Calculated properties

Compound & Symmetry & System & Method & Remark & Result & observed \\
\hline
GeSc2Se4 & No. 119 & - & GGA-PBE & - & me* 0.48 m0 & - \\
CuSnO2 & P4mm & at 2 GPa & rev-vdW-DF2 & - & density of electronic states g(E) within roughly 0.2 eV on either side of the Fermi level 0.452 states/eV per atom; Fermi velocity averaged over the Fermi surface 3.355 10⁵ m/s & - \\
ordered Mg0.5Cd0.5Te & No. 160 & - & GGA-PBE & - & V/N 35.3 Å^3/atom & - \\
Hf3C2 & No. 194 & on the lattice of Ti3C2 & r²SCAN & - & density of electronic states g(E) within roughly 0.2 eV on either side of the Fermi level 0.152 states/eV per atom & - \\
ordered Mg0.25Cd0.25Zn0.5O & No. 38 & - & GGA-PBE & without LO-TO splitting & highest-frequency Γ mode without LO–TO splitting 554 cm⁻¹ & - \\
ZrSSe & P3m1 & on the lattice of SnSSe & PBE+D3(BJ) & doubtful & direction-averaged optical dielectric constant 11.55 & - \\
BeSnCTe & No. 24 & - & r²SCAN & - & V/N 19.4 Å^3/atom & - \\
IrPt2NiSi4 & Pm & -1.5% biaxial strain in the (001) plane & GGA-PBEsol & - & V/N 13.8 Å^3/atom & - \\
TiGe & No. 216 & - & r²SCAN & - & theoretical lowest direct bandgap 0.457 eV & - \\
CsRbI8 & Pc & - & PET-MAD-S 1.6 (machine-learned potential) & - & ΔEf -0.95 eV/atom & - \\
2H-tungsten diselenide & - & +2.4% biaxial strain in the (0001) plane & GFN1-xTB (tight binding) & - & strain energy per atom 13.10 meV per atom; average in-plane stress (σxx + σyy)/2 (tensile > 0) 4.465 GPa & - \\
Pb6SeS5 & C2/m & +1.5% biaxial strain in the (010) plane, other dimensions held & GGA-PBE & - & ⟨dNN⟩ 3.023 Å; smallest first-neighbour distance of sulfur 3.010 Å; longest center-to-vertex distance in the S coordination polyhedron 3.083 Å & - \\
TaNbMo2 & P2/m & - & PET-OMAD-S (machine-learned potential) & - & ΔEf -0.08 eV/atom & - \\
Co2NiSi6 & No. 139 & - & GGA-PBEsol & - & density of electronic states g(E) within roughly 0.2 eV on either side of the Fermi level 0.244 states/eV per atom & - \\
Mn2FePtNi4 & No. 25 & +3% biaxial strain in the (010) plane & r²SCAN & - & magnetic moment 1.66 Bohr magnetons per atom & - \\
ordered Sn0.25Si0.75C & No. 215 & at 4 GPa & PBEsol+SOC & - & theoretical band-gap energy 1.69 eV & - \\
PbSnSe3 & No. 160 & - & LDA & - & theoretical band-gap energy 0.00 eV & - \\
Li2BiNbO6 & No. 146 & - & GGA-PBEsol & - & me* 0.80 m0 & - \\
A-site-ordered perovskite BaLaCo2O6 & No. 123 & - & r²SCAN & - & V/N 11.6 Å^3/atom & - \\
Ta3SiC4 & No. 215 & +2.25% shear strain between [001] and [110] & GGA-PBE & - & density of electronic states g(E) within roughly 0.2 eV on either side of the Fermi level 0.541 states/eV per atom; strain energy per atom 1.849 meV per atom; shear component of the stress tensor 1.991 GPa & - \\
MnCo3 & No. 166 & - & GGA-PBEsol & - & Fermi velocity averaged over the Fermi surface 2.635 10⁵ m/s; spin polarisation near the Fermi level -40.67 %; maximum atom-resolved spin moment 2.704 μ_B & Co0.75Mn0.25 (alloy, Fm-3m): ordered moment 0.6 μB (for Co, average moment) \\
thallium(I) fluoride & No. 221 & - & HSE06@PBE & - & theoretical lowest direct bandgap 2.735 eV & - \\
tungsten phosphide & No. 187 & at 10 GPa & GGA-PBEsol & - & V/N 13.8 Å^3/atom & WP (Pnma) at ambient pressure: volume 14.39 Å³/atom (diffraction) \\
GeSi3 & P2/m & +1% uniaxial strain along [100] & Tersoff (force field) & - & lowest zone-center optical phonon frequency (negative if imaginary) 132.0 cm⁻¹ & - \\